First-principles data

- Cd<sub>5</sub>ZnTe<sub>4</sub>Se<sub>2</sub> [#8]: DFT (PBEsol) calculated band gap 0.48 eV
- Al<sub>4</sub>CO<sub>4</sub> (aluminium tetraoxycarbide) [#36], +2% uniaxial strain along [010]: DD-RSH-CAM calculated band gap 6.74 eV
- Ta<sub>3</sub>S<sub>2</sub> [#139]: WC calculated band gap 0.00 eV
- LiCa<sub>2</sub>AsO [#123]: HSE06 hybrid DFT calculated band gap 1.14 eV
- CsZnBiBr<sub>6</sub> [#149]: HISS calculated band gap 4.58 eV
- Pt<sub>3</sub>RhCu<sub>2</sub>Al<sub>6</sub> [#107], +2% biaxial strain in the (001) plane, other dimensions held: r2SCAN+D3(BJ) calculated band gap 0.00 eV
- Hf<sub>4</sub>N<sub>4</sub>SO [#65]: DFT (PBEsol) calculated band gap 1.32 eV
- Na2InI3 [Immm]: PBEsol0 calculated band gap 3.53 eV
- AsOF [#33]: GLLB-SC calculated band gap 6.59 eV
- Ca3SiO [Imma], -1% biaxial strain in the (001) plane: HSE06 hybrid DFT calculated band gap 0.53 eV; vs experimental value: unstrained Ca3SiO (Imma): band gap 0.87 eV (powder, diffuse reflectance)
- GaAl<sub>2</sub>N<sub>3</sub> [#71], +1.5% biaxial strain in the (010) plane, other dimensions held: GLLB-SC calculated band gap 4.51 eV; vs experimental value: GaAl2N3 (alloy, P63mc): band gap 4.87 eV (film, optical transmittance and reflectance)
- TiZr<sub>2</sub>Se<sub>3</sub>S<sub>3</sub> [#1]: HSE06+D3(BJ) calculated band gap 0.60 eV